GaAlP2 (space group P-4m2)
functional: PBE+D3(BJ)
volume per atom: 20.2 A^3/atom

intermetallic Ti<sub>3</sub>Fe<sub>5</sub> (space group Im-3m, no. 229), -3% biaxial strain in the (001) plane
functional: PBEsol
computed E<sub>gap</sub>: 0.00 eV

WZ AlAs, +3% biaxial strain in the (0001) plane
functional: PBE
elastic strain energy: 18.95 meV/atom
average of the two in-plane principal stresses (tension taken as positive): 4.154 GPa

Al<sub>2</sub>NP (space group P3m1, no. 156)
functional: r2SCAN
G<sub>VRH</sub>: 68.60 GPa
Hill-averaged Young's modulus: 173.4 GPa
stiffness matrix element C11: 210.9 GPa
stiffness matrix element C12: 73.60 GPa
stiffness matrix element C13: 65.47 GPa
stiffness matrix element C33: 276.1 GPa

FeO6SnSr2 (space group P4/mmm)
functional: PBEsol
magnetic moment per atom: 0.34 μB per atom

MgHgS<sub>2</sub> (magnesium mercury sulfide) (space group P-4m2, no. 115)
functional: PBE
calculated density: 4.825 g/cm^3
mean nearest-neighbor separation: 2.501 Å
lattice parameter a: 4.156 Å
c lattice constant: 5.760 Å
mean distance between the magnesium site and the 4 closest atoms: 2.472 Å

Ba2Cu2PSb (space group P-6m2), +1% biaxial strain in the (0001) plane
functional: PBEsol
out-of-plane strain normal to (0001): -0.918 %

rutile TiO2 (space group P42/mnm), +0.75% uniaxial strain along [001]
functional: GFN1-xTB (tight binding)
elastic strain energy: 0.409 meV/atom
σ (uniaxial, tension positive): 1.850 GPa

Sc2InGa3N6 (space group Pm)
functional: PET-OMat-S (machine-learned potential)
G<sub>VRH</sub>: 79.72 GPa
Hill-averaged Young's modulus: 209.6 GPa
Hill-averaged Poisson ratio: 0.315
polycrystalline longitudinal sound velocity: 6.841 km s⁻¹
polycrystalline shear wave velocity: 3.559 km s⁻¹
θ<sub>D</sub> from elastic constants: 534.0 K

Fe<sub>3</sub>CoB<sub>4</sub> (iron cobalt boride) (space group Imm2, no. 44)
functional: SCAN
magnetic moment per atom: 0.60 μB per atom

KLaZr<sub>2</sub>O<sub>6</sub> (potassium lanthanum zirconium oxide) (space group I-42m, no. 121), +2.4% biaxial strain in the (001) plane
functional: HSE06@PBE
computed E<sub>gap</sub>: 5.37 eV

SrHfO<sub>3</sub> (strontium hafnium oxide) (space group R3m, no. 160), on the lattice of SrTiO3
functional: LAK
remark: doubtful
average electron effective mass: 0.45 m_e

BaTiV<sub>2</sub>O<sub>8</sub> (barium titanium vanadium oxide) (space group I-4m2, no. 119), at 6 GPa
functional: LDA
lattice parameter a: 7.078 Å
c lattice constant: 5.984 Å
calculated density: 4.598 g/cm^3
mean nearest-neighbor separation: 1.799 Å
shortest Ti–neighbor distance in the first coordination shell: 2.096 Å
distance from titanium to the furthest atom in its first coordination sphere: 2.148 Å

Ta<sub>2</sub>RuN<sub>3</sub> (tantalum ruthenium nitride) (space group P3, no. 143)
functional: MACE-MPA-0 (machine-learned potential)
ΔE<sub>f</sub>: -0.63 eV per atom

ZnSiSb<sub>2</sub> (space group R3m, no. 160)
functional: PBEsol
calculated density: 5.110 g/cm^3
mean nearest-neighbor separation: 2.578 Å
lattice parameter a: 4.277 Å
c lattice constant: 20.74 Å
first-shell ⟨d⟩ at the Sb site: 2.658 Å

PbBeSSe (space group P6<sub>3</sub>mc, no. 186)
functional: rev-vdW-DF2
calculated density: 6.082 g/cm^3
mean nearest-neighbor separation: 2.381 Å
lattice parameter a: 3.694 Å
c lattice constant: 15.12 Å
mean distance between the beryllium site and the 4 closest atoms: 2.235 Å

hcp Co, -0.8% biaxial strain in the (0001) plane
functional: r2SCAN
volume per atom: 10.5 A^3/atom
expt.: unstrained Co (P63/mmc): volume = 11.07 Å³/atom (diffraction)

calcite-type InBO3 (space group R-3c)
functional: MACE-MPA-0 (machine-learned potential)
ΔE<sub>f</sub>: -2.21 eV per atom

intermetallic MnFe<sub>2</sub>Ni (space group P4/mmm, no. 123), +2% uniaxial strain along [001]
functional: LDA
remark: doubtful
magnetic moment per atom: 0.54 μB per atom

CoZnO<sub>2</sub> (cobalt zinc oxide) (space group Cm, no. 8), -1% biaxial strain in the (001) plane
functional: PBEsol
distance from oxygen to the furthest atom in its first coordination sphere: 1.989 Å
out-of-plane strain normal to (001): 1.618 %

TiTaGe2 (space group Pmm2)
functional: MACE-MPA-0 (machine-learned potential)
ΔE<sub>f</sub>: -0.29 eV per atom

C15 YIr<sub>2</sub> (space group Fd-3m, no. 227)
functional: PBEsol
frequency of the lowest Γ-point optical mode (negative values denote imaginary frequencies): 55.00 1/cm

AuGa3 (space group Pm-3n)
functional: SevenNet-l3i5 (machine-learned potential)
volume per atom: 18.7 A^3/atom

cuprite Cu<sub>2</sub>O, +1.2% biaxial strain in the (111) plane
functional: PBE
frequency of the lowest Γ-point optical mode (negative values denote imaginary frequencies): 68.71 1/cm

Be<sub>3</sub>La<sub>2</sub>P<sub>4</sub> (beryllium lanthanum phosphide) (space group P-6m2, no. 187), -0.75% biaxial strain in the (0001) plane
functional: PBE
volume per atom: 22.1 A^3/atom

YScN2 (space group P4/mmm)
functional: WC
remark: without LO-TO splitting
highest-frequency Γ mode without LO–TO splitting: 526 1/cm

Ta2Nb2WC5 (space group R-3m), -1% biaxial strain in the (0001) plane
functional: r2SCAN
elastic strain energy: 4.392 meV/atom
average of the two in-plane principal stresses (tension taken as positive): -6.217 GPa

La<sub>2</sub>PdCuSb<sub>4</sub> (lanthanum palladium copper antimonide) (space group P-4m2, no. 115), +3% shear strain between [110] and [001]
functional: PET-MAD-S 1.6 (machine-learned potential)
elastic strain energy: 1.373 meV/atom
shear stress component: 0.629 GPa

Hf<sub>3</sub>ZrN<sub>2</sub> (hafnium zirconium nitride) (space group Amm2, no. 38)
functional: PET-OMat-S (machine-learned potential)
bulk modulus B<sub>0</sub>: 183 GPa

Mn2AuSi (space group P4/mmm)
functional: PET-OMat-S (machine-learned potential)
volume per atom: 13.4 A^3/atom

ZrMoN<sub>2</sub> (zirconium molybdenum nitride) (space group P-6m2, no. 187), +1% biaxial strain in the (10-10) plane
functional: r2SCAN+rVV10
remark: doubtful
average electron speed at the Fermi level: 2.468 10⁵ m/s

Ge<sub>5</sub>C<sub>3</sub> (space group Cm, no. 8), +3% biaxial strain in the (001) plane, other dimensions held
functional: LDA
density of electronic states g(E) within roughly 0.2 eV on either side of the Fermi level: 0.121 states/eV per atom